DFT results

Calculations on InAl2 (I4/mmm, No. 139) with DFT (r2SCAN) (remark: without LO-TO splitting) yield a highest-frequency Γ mode without LO–TO splitting of 275 cm-1.
With SG4, we obtain for Ag4CuAl3 (P2/m, No. 10) a mean atomic volume of 15.5 Å³/atom.
With DFT (PBEsol), we obtain for Ni4Sn (R-3m) (on the lattice of Cu4Sn) a magnetic moment of 0.37 μB/atom.
With rVV10, we obtain for C4H8N3O4P (P1) (at 3 GPa) (remark: doubtful) an orientationally averaged effective hole mass (harmonic average) of 3.773 m₀.
Calculations on BaSrHf2O6 (Fm-3m, No. 225) with r2SCAN+rVV10 (remark: doubtful) yield an orientationally averaged effective hole mass (harmonic average) of 1.278 m₀.
Calculations on CuSnBi (R-3m, No. 166) with HISS (remark: doubtful: it relaxed to a cell whose proportions differ from the given one's by over 8%) yield a computed VBM–CBM gap of 0.00 eV.
Calculations on C6H6BrNO (P21, No. 4) with rVV10 yield a formation enthalpy of -0.22 eV atom⁻¹.
Calculations on Mg2HfBiO6 (R3, No. 146) (-2.4% biaxial strain in the (0001) plane) with rSCAN yield a density of states within about 0.2 eV of the Fermi energy of 0.480 states/eV per atom.
With DFT (r2SCAN), we obtain for cupric chromate (Cmcm, No. 63) a magnetic moment of 0.17 μB/atom.
Calculations on hexagonal close-packed aluminium with DFT (LDA) yield a mean atomic volume of 15.8 Å³/atom. As measured, Al (Fm-3m) has a volume of 16.60 Å³/atom (diffraction).
Calculations on V5CuFe4 (P4/mmm, No. 123) with PBEsol+DMFT yield a max. long-lived d moment (PM state) of 0.508 Bohr magnetons, a max. instantaneous d moment of 1.988 Bohr magnetons and a QP mass enhancement of 1.549.
Calculations on Ge6S2SeTe3 (Pmmm) with DFT (PBEsol) yield a mean atomic volume of 23.0 Å³/atom.
Calculations on Ti4MoAl3 (P4/mmm, No. 123) with DFT (PBEsol) yield a mean atomic volume of 15.7 Å³/atom.
Calculations on Zr3NbGa2C2 (P-3m1, No. 164) (P-3m1 order with 17% unlike pairs) with DFT (PBEsol) yield a mean atomic volume of 15.9 Å³/atom.
With HSE06+D3(BJ), we obtain for C18H12N4 (P-1, No. 2) a computed VBM–CBM gap of 2.18 eV.
With DFT (r2SCAN), we obtain for Sn3Se4 (P21/c) a density of states within about 0.4 eV of the Fermi energy of 0.274 states/eV per atom.
Calculations on RaMgSbH (P3m1, No. 156) with DFT (r2SCAN) yield an elastic stiffness c13 of 18.26 GPa, an elastic stiffness c33 of 44.69 GPa, an elastic stiffness c44 of 26.84 GPa, a Voigt-Reuss-Hill Poisson ratio ν_VRH of 0.221, an isotropic aggregate V_P of 3.467 km s⁻¹ and an aggregate shear-wave velocity V_S of 2.075 km s⁻¹.
Calculations on K2Mg2SbBi (I-4m2, No. 119) with hybrid DFT (HSE06) yield a formation enthalpy of -0.63 eV atom⁻¹.
With DFT (LDA), we obtain for RuCo3GeSi3 (R3, No. 146) (-1% biaxial strain in the (0001) plane) a density of states within about 0.2 eV of the Fermi energy of 0.696 states/eV per atom, an electron spin polarization in an energy window around E_F of -15.71 %, a maximum site-projected spin moment of 0.179 Bohr magnetons, an E(ε) − E(0) of 2.751 meV atom⁻¹ and a mean in-plane stress σ_∥ (positive = tensile) of -3.895 GPa.
Calculations on TiNiPt2AlGa (Pmm2, No. 25) (Pmm2 order with 0% unlike pairs) with optPBE-vdW yield a density of states within about 0.4 eV of the Fermi energy of 0.686 states/eV per atom.
With rev-vdW-DF2, we obtain for As2S2Se (R-3m) (+1.5% biaxial strain in the (0001) plane) (remark: doubtful) an orientationally averaged effective hole mass (harmonic average) of 0.382 m₀.
With PBEsol+DMFT, we obtain for Co2NiPt2 (R3m, No. 160) (on the lattice of Co2NiAl2) a max. long-lived d moment (PM state) of 1.477 Bohr magnetons, a max. instantaneous d moment of 1.823 Bohr magnetons and a QP mass enhancement of 3.914.
With DFT (PBEsol), we obtain for TaNb3C4 (Pm-3m) a K_0 of 327 GPa.
With SCAN, we obtain for CaRh2O6 (P-31m) (on the lattice of SrRh2O6) a magnetic moment of 0.44 μB/atom.
Calculations on chalcopyrite copper aluminum selenide (+3% biaxial strain in the (100) plane, other dimensions held) with GLLB-SC yield a conduction-band effective mass of 0.15 m₀.
Calculations on MgPbMn2Te4 (R3m, No. 160) (on the lattice of MgHgMn2Te4) with DFT (r2SCAN) yield a maximum site-projected spin moment of 4.557 Bohr magnetons.
Calculations on Co2Pt2Cu3 (R3m, No. 160) with GAM yield a magnetic moment of 0.55 μB/atom.
With N12, we obtain for VSnSe4 (C2/m, No. 12) (on the lattice of VPtSe4) a density of states within about 0.2 eV of the Fermi energy of 0.579 states/eV per atom, an electron spin polarization in an energy window around E_F of 30.51 % and a maximum site-projected spin moment of 0.608 Bohr magnetons.
Calculations on In3Se3S (R-3m, No. 166) with DFT (PBEsol) yield a K_0 of 54 GPa.
With r2SCAN-L, we obtain for Hf2Zr2C2SeS (P3m1, No. 156) (P3m1 order with 37% unlike pairs) (remark: doubtful: it includes the strain energy of another functional's geometry) an energy relative to the P-6m2 ordering with 32% unlike pairs of 0.493 meV atom⁻¹.
Calculations on Ag2HgSnSe2Te2 (C2, No. 5) with PET-OMat-S (machine-learned potential) yield a lowest optical-branch frequency at the BZ center (negative for an imaginary mode) of 19.27 cm-1.
Calculations on BaCa2Zn11 (Immm, No. 71) with DFT (r2SCAN) yield a mean atomic volume of 18.9 Å³/atom.